Task: estimate the LAK result for Ag1 C1 Ru1 Sc2 in P4/mmm.
Answer: atomic volume 17 A^3/atom

Task: estimate the rVV10 result for Cu5SbTe2 in I4/mmm.
Answer: D_calc 7.349 g cm⁻³, average nearest-neighbor distance 2.663 Å, lattice parameter a 3.984 Å, lattice parameter c 19.78 Å and avg. 1NN shell distance (Cu site) 2.766 Å

Q: What does TM give for WPtAg in P4/nmm (+2.4% biaxial strain in the (001) plane, other dimensions held)?
A: The DOS near E_F (about ±0.2 eV) is 0.409 states/eV per atom, the E_strain is 27.79 meV per atom and the average in-plane stress (σ_xx + σ_yy)/2 (tensile > 0) is 11.07 GPa.

Task: estimate the WC result for Cd1 Pb1 S3 Se1 Sn2 in Pm (remark: doubtful: it includes the strain energy of another functional's geometry).
Answer: E_f -0.5 eV atom⁻¹

Task: estimate the r2SCAN+D3(BJ) result for SbOCl2Br in C2/m.
Answer: minimum optical phonon frequency ω_min at the Γ point (imaginary modes negative) 39.66 cm⁻¹

Task: estimate the DFT (PBEsol) result for ordered Sn0.75Si0.25O2 in R-3.
Answer: average electron effective mass 0.18 m0

Task: estimate the DFT (PBEsol) result for Sr3Ca5As4 in C2 (+2.25% shear strain between [010] and [001]).
Answer: minimum optical phonon frequency ω_min at the Γ point (imaginary modes negative) 30.26 cm⁻¹

Task: estimate the r2SCAN+rVV10 result for ordered Sn0.6Ge0.4S2 in P-3m1 (-2.4% isotropic strain within the (0001) plane).
Answer: lattice strain Δd/d_0 of the (0001) planes 1.681 %

Task: estimate the PET-OMAD-S (machine-learned potential) result for ditungsten nitride in P6_3/mmc (-0.8% isotropic strain within the (0001) plane).
Answer: minimum optical phonon frequency ω_min at the Γ point (imaginary modes negative) 87.86 cm⁻¹

Task: estimate the DFT (PBEsol) result for Cl5 Rb2 Sc1 in P4/mmm.
Answer: minimum optical phonon frequency ω_min at the Γ point (imaginary modes negative) 31.75 cm⁻¹, average high-frequency dielectric constant 2.714, direction-averaged n(0) 1.647 and double refraction (n_e − n_o) 0.051

Task: estimate the PET-OMAD-S (machine-learned potential) result for Cu2 Ga2 Hg2 S5 Te1 in P1.
Answer: atomic volume 22 A^3/atom

Q: What does DFT-LDA give for Fe5 Ga1 in Cmmm (+0.8% isotropic strain within the (001) plane)?
A: The DOS near E_F (about ±0.2 eV) is 0.964 states/eV per atom, the spin polarisation near the Fermi level is -18.00 % and the largest single-site spin moment (m_max) is 2.329 μB.

Task: estimate the PET-OMAD-S (machine-learned potential) result for Cd3 Hg1 Se1 Te3 in R3m.
Answer: bulk elastic modulus 42 GPa

Task: estimate the MS2 result for Ga3 In2 N4 Sb1 in Imm2.
Answer: DOS near E_F (about ±0.2 eV) 0.119 states/eV per atom

Task: estimate the PET-OMat-S (machine-learned potential) result for germanium in Ia-3.
Answer: ω_max(Γ) of the simulation cell 242.5 cm⁻¹

Task: estimate the r2SCAN+rVV10 result for Mo2 Se5 Te3 Ti2 in P3m1 (same cell size and shape as W2Mo2Se5Te3).
Answer: calculated energy gap 0.0 eV

Task: estimate the PET-OMat-S (machine-learned potential) result for Ti2P2TeSe in Imm2.
Answer: E_f -0.8 eV atom⁻¹

Q: What does PET-OMat-S+D3(BJ) (machine-learned potential) give for Br2 S2 Zr1 in C2/m (+2% isotropic strain within the (001) plane)?
A: The atomic volume is 26 A^3/atom.

Task: estimate the HSE06 hybrid DFT result for Ga2 V2 Y1 in I4/mmm (P = 5 GPa) (remark: without LO-TO splitting).
Answer: highest optical phonon frequency at Γ 287 cm⁻¹

Task: estimate the DFT (PBEsol) result for Cu1 Ni1 Sr2 in R3m.
Answer: minimum optical phonon frequency ω_min at the Γ point (imaginary modes negative) 75.06 cm⁻¹

Task: estimate the r2SCAN+rVV10 result for molybdenum(IV) selenide in R-3m.
Answer: atomic volume 20 A^3/atom

Task: estimate the DFT-LDA result for N3 Ti2 Y1 in I4/mmm (P = 4.5 GPa).
Answer: DOS near E_F (about ±0.2 eV) 0.383 states/eV per atom

Q: What does DFT (PBEsol) give for CsLiMgTe2 in C2/m?
A: The average electron effective mass is 0.24 m0.

Task: estimate the r2SCANh result for Cd1 S1 Se2 Te1 Zn3 in Cm.
Answer: energy relative to the composition-weighted average of CdZn3S3Te and CdZn3Se3Te in their Cm forms 2.191 meV per atom

Q: What does DFT (PBEsol) give for Al2 Hf1 Ta1 in Cmmm?
A: The Voigt-Reuss-Hill Poisson ratio ν_VRH is 0.285, the longitudinal sound speed in the polycrystalline material is 4.840 km s⁻¹, the shear sound speed (polycrystalline) is 2.652 km s⁻¹ and the Debye temperature Θ_D from the average sound velocity is 340.9 K.

Task: estimate the r2SCAN meta-GGA result for zirconium disilicide in P6_422 (same cell size and shape as TaSi2).
Answer: DOS near E_F (about ±0.2 eV) 0.394 states/eV per atom

Q: What does optB86b-vdW give for PdNiSi2 in Pmn21?
A: The calculated energy gap is 0.0 eV.

Task: estimate the r2SCAN meta-GGA result for Al4N2PAs in P3m1 (on the lattice of Ga4N2PAs).
Answer: DOS near E_F (about ±0.2 eV) 0.047 states/eV per atom

Task: estimate the r2SCAN meta-GGA result for magnesium methanide in Fm-3m ((110)-plane biaxial strain: +2.25%, cell clamped out of plane) (remark: without LO-TO splitting).
Answer: highest optical phonon frequency at Γ 402 cm⁻¹

Task: estimate the r2SCANh+SOC result for niobium diarsenide in C2/m ((001)-plane biaxial strain: +1.5%, cell clamped out of plane).
Answer: E_strain 8.457 meV per atom and average in-plane stress (σ_xx + σ_yy)/2 (tensile > 0) 4.853 GPa

Task: estimate the HSE06 hybrid DFT result for zircon-type yttrium vanadate (uniaxially strained by +0.5% along [001]).
Answer: calculated lowest direct bandgap 4.423 eV
Experimentally, unstrained YVO4 (zircon, I41/amd) has a band gap of 3.8 eV (single crystal, optical absorption and reflectance).

Q: What does HSE06 hybrid DFT give for Cd1 Mg2 Se3 in Cmc2_1 (remark: doubtful: it includes the strain energy of another functional's geometry)?
A: The energy relative to the composition-weighted average of CdSe and MgSe in their P63mc forms is 0.675 meV per atom.